Calculated properties

Si: silicon with 1 Pt and 1 H added, structure 35ec79 | Our DFT code (PBEsol) | energy referenced to the starting point -0.04 eV
NV⁻ in 3C-SiC, 2.75% ¹³C and 1% ²⁹Si | r²SCAN hyperfine tensors in a cluster-correlation expansion | T2,Ramsey 0.920 µs | Hahn-echo coherence time T2 1.41 ms
As₂O₃ (space group #33) | DFT (r2SCAN) | r2SCAN-calculated ε_inf 3.54
CN|Si2|CH3 at +1.9% strain with 21×10¹² electrons per cm² | Our DFT code (LDA, rigid bands) | electric-field-induced change in Eg 6 meV | gate bias -1.99 V | SiO₂-equivalent thickness of the total gate capacitance 1.73 nm
mercury fluoride (HgF₂) (space group #225) | DFT (r2SCAN) | cell volume per atom 14.2 A^3/atom [lab value: volume = 14.17 Å³/atom (diffraction)]
Sr3MgV2O9 (space group P-3m1) | DFT (r2SCAN) | net magnetic moment μ 0.00 Bohr magnetons per atom
TmRhSb (space group Pnma) | DFT (PBEsol) (remark: 4f moments left out) | net magnetic moment μ 0.00 Bohr magnetons per atom
ThPBr (space group #59) | TASK | calculated Eg,dir^TASK − Eg,fund^TASK 0.04 eV
Na₂Ti₂As₂H (space group #139) | r²SCAN+rVV10 | net magnetic moment μ 0.00 Bohr magnetons per atom
Y-Re-Al compound Y₂Re₂Al (space group #64) | DFT (r2SCAN) | net magnetic moment μ 0.00 Bohr magnetons per atom
NbO₂Br (space group #31) | hybrid DFT (HSE06) | calculated lowest direct bandgap 3.09 eV
potassium lithium niobium oxide (KLiNb₂O₆) (space group #99) | HSE06+D3 | cell volume per atom 12.4 A^3/atom
(t-Bu)2MeSiOMe at 200 °C | B3LYP-D3(BJ) | ETS on oxide 1.13 eV | ΔEr on the oxide surface -0.45 eV
sodium tungsten phosphide (NaW₄P₅) (space group #194), no spin | DFT (PBE) | cell volume per atom 15.9 A^3/atom
PbZnVO₄(OH) (space group #62) | DFT (r2SCAN) | theoretical density 6.21 g cm⁻³ | decomposition energy (negative if stable) -34 meV/atom | E_coh 4.75 eV atom⁻¹ [lab value: density = 6.2 g/cm³ (descloizite, from specific gravity)]
hafnium tungsten boride (Hf₂WB₆) (space group #166) | DFT (r2SCAN) | net magnetic moment μ 0.00 Bohr magnetons per atom
La-Ir-Cu-Zn compound La₃Ir₂Cu₂Zn₄ (space group #71) | DFT (r2SCAN) | cell volume per atom 19.5 A^3/atom
Nb-doped WS₂ (10^19.3 cm⁻³) grown at 1100 °C with an anion share of 0.9 | VASP (PBEsol) (remark: an upper limit) | log10 of the number of compensating elementary charges per cm³ 12
zirconium germanide (Zr₅Ge₃) (space group #193) | DFT (r2SCAN) | net magnetic moment μ 0.00 Bohr magnetons per atom
calcium cerium bismuth oxide (CaCeBi₂O₆) (space group #2) | DFT (r2SCAN) | calculated lowest direct bandgap 1.87 eV
La-Cu-Sn compound LaCuSn (space group #194), (101̄2) face | PET-MAD | E_ads(CH₄, molecular) (MLIP energies and geometries) -0.31 eV | E_ads(dissociated CH₄, adjacent fragments, MLIP//MLIP) -0.60 eV
zinc-doped GaAs with a dopant concentration of 10^19.9 cm⁻³, annealed at 400 °C after growth at 900 °C, an anion share of 0.65 and a hydrogen partial pressure of 10^−1 bar | VASP (PBEsol with hybrid band edges) (remark: in holes, at the solubility limit) | common logarithm of the doping limit per cubic centimetre 20.19
Hf2Ga3 (space group Fdd2), (010) surface | DFT (r2SCAN) | surface formation energy 1.95 J m⁻²
thorium osmium silicide (ThOsSi) (space group #129) | DFT (PBE) | cell volume per atom 20.8 A^3/atom
n = 2 Ruddlesden–Popper Sr₃Ti₂O₇ | DFT (r2SCAN) | cell volume per atom 12.9 A^3/atom [lab value: volume = 12.92 Å³/atom (diffraction)]
La-Co-Ni compound LaCoNi (space group #74) | DFT (r2SCAN) | formation energy from the elements -0.09 eV atom⁻¹
Cu2O, doped with 10^18 cm⁻³ N, grown at 450 °C with anion share 0.4 | Our DFT code (r²SCAN) | log₁₀(p/cm⁻³) 18.70 | supersaturation of the dopant 0.567 eV
RaZnOTe (space group #63) | DFT (r2SCAN) | calculated E_gap 1.82 eV
neodymium rhodium phosphide (NdRh₂P₂) (space group #129), (1 0 0) face | RPBE | RPBE ΔE_ads(*H) -0.40 eV | *CH₃ adsorption energy ΔE from RPBE 0.64 eV | RPBE-calculated ΔE_ads(H) − ΔE_ads(CH₃) -1.05 eV
GaAs with 50% GaP, doped with 10^19.6 cm⁻³ Be, grown at 720 °C with anion share 0.75 and 10^−1 bar of hydrogen, annealed at 550 °C | VASP (PBEsol) | log₁₀(p/cm⁻³) 19.60 | acceptor energy level 0.0297 eV | log10 of the number of compensating elementary charges per cm³ 14.79 | supersaturation of the dopant -0.274 eV
yttrium oxide (Y₂O₃) (space group #167) | r²SCAN, with faces that PET-OMat relaxed and DFT didn't | formation energy of a 5 nm nanoparticle (slabs relaxed with an MLIP only) -3.689 eV atom⁻¹
NaAs4O6I (space group P6/mmm), (0001) surface | HSE06, with the vacuum from r²SCAN+rVV10 | HSE06 E_vac − E_VBM at the most stable surface 6.40 eV | HSE06 electron affinity 2.79 eV